Calculated properties

crystal; symmetry; system; experimental value; theory; theoretical Eg [eV]
K3AuGe4; Pmmn; -; -; DFT (PBEsol); 0.72
GeZrO4; Cmmm, no. 65; -; -; HSE06@PBE; 3.11
RuNiSi2 (110); P4/mmm, no. 123; 6.2 Å film; -; DFT (r2SCAN); 0.00
ordered Sn0.5Ge0.5S0.5Se0.5; Pm, no. 6; -; -; HSE06@PBE; 1.31
Hf2ZrWC4 (010); C2/m, no. 12; 8.0 Å film; -; DFT (r2SCAN); 0.00
TaWS4; Cm; -; -; rVV10; 0.00
zinc silicon nitride (ZnSiN2); P3m1, no. 156; (11-20) surface, 9.2 Å film; -; DFT (PBE); 1.03
Sr4HfZr3O12; P4/m; -; -; HSE06@PBE; 5.67
ordered ZnS0.5Se0.5 (11-20); R3m, no. 160; 7.8 Å film; -; HSEsol; 3.27
orthorhombic germanium selenide; -; 2D form, 3 layers; GeSe (Pnma): band gap = 1.26 eV (nanostructure, 4 layers, diffuse reflectance); GLLB-SC; 1.60
Sn3SeTe2; P-3m1; (11-20) surface, 6.6 Å film; -; DFT (PBEsol); 0.00
wurtzite gallium nitride; -; -; band gap = 3.4 eV (hexagonal); HSE06+D4; 3.20